Simulation summary

V6WFe (Amm2) was studied in DFT (r2SCAN), where its cell volume per atom equals 13.1 Å3/atom.
orthorhombic Ni-Ag-In compound NiAg<sub>8</sub>In<sub>5</sub> (Amm2) was studied in PET-OMAD-S (machine-learned potential), where its cell volume per atom equals 17.9 Å3/atom.
As measured, unstrained Al2Cu (I4/mcm) has a volume of 14.96 Å³/atom (diffraction). θ-Al<sub>2</sub>Cu (biaxially strained by +2.4% in the (100) plane) was studied in DFT (PBEsol), where its cell volume per atom equals 14.8 Å3/atom.
Within r²SCAN+rVV10, CsInBiH (P3m1) is found to have a cell volume per atom of 32.8 Å3/atom.
Within SevenNet-l3i5 (machine-learned potential), MgAl2GeO6 (R3) is found to have a cell volume per atom of 9.3 Å3/atom.
Within PET-OMAD-S (machine-learned potential), monoclinic Ag<sub>2</sub>ZnAsSeS<sub>3</sub> (Cc) is found to have a cell volume per atom of 22.4 Å3/atom.
monoclinic Y-Ir-Ag-Al compound YIrAgAl<sub>5</sub> (C2/m) (ε_[010] = +1%, uniaxial) was studied in SevenNet-0 (machine-learned potential), where its cell volume per atom equals 18.4 Å3/atom.
monoclinic NbNO<sub>2</sub>F<sub>6</sub> (C2/m) (external pressure of 1 GPa) was studied in vdW-DF-cx, where its cell volume per atom equals 12.5 Å3/atom.
Within DFT (r2SCAN), RuAuF6 (R-3m) is found to have a cell volume per atom of 13.2 Å3/atom.
Experimentally, unstrained Tl3AsS3 (R3m) has a volume of 26.41 Å³/atom (diffraction). Within LAK, rhombohedral Tl<sub>3</sub>AsS<sub>3</sub> (R3m) (biaxially strained by +0.8% in the (0001) plane) is found to have a cell volume per atom of 30.4 Å3/atom.
cubic La-Pt-Bi compound La<sub>3</sub>Pt<sub>3</sub>Bi<sub>4</sub> (I-43d) was studied in DFT (r2SCAN), where its cell volume per atom equals 26.8 Å3/atom.
triclinic gallium tin bismuth arsenide Ga<sub>2</sub>Sn<sub>4</sub>BiAs (P1) was studied in PET-OMat-S (machine-learned potential), where its cell volume per atom equals 32.8 Å3/atom.
Measurements on unstrained SrSnO3 (Pnma) find a volume of 13.07 Å³/atom (diffraction). Within hybrid DFT (HSE06), tetragonal SrSnO3 (I4/mcm) (-1.2% uniaxial strain along [110]) is found to have a cell volume per atom of 13.1 Å3/atom.
Within DFT (PBEsol), triclinic Cr-Al compound Cr<sub>4</sub>Al<sub>11</sub> (P-1) (external pressure of 8 GPa) (remark: doubtful: the cells may differ in a second way, such as a distortion that only some of them made, so their differences needn't come from the stated change) is found to have a cell volume per atom of 13.5 Å3/atom.
Li2Ta2SeTe3 (P3m1) was studied in hybrid DFT (HSE06), where its cell volume per atom equals 21.1 Å3/atom.
Within SevenNet-0 (machine-learned potential), monoclinic Ag-Cu-Au compound Ag<sub>2</sub>CuAu<sub>9</sub> (C2/m) is found to have a cell volume per atom of 17.6 Å3/atom.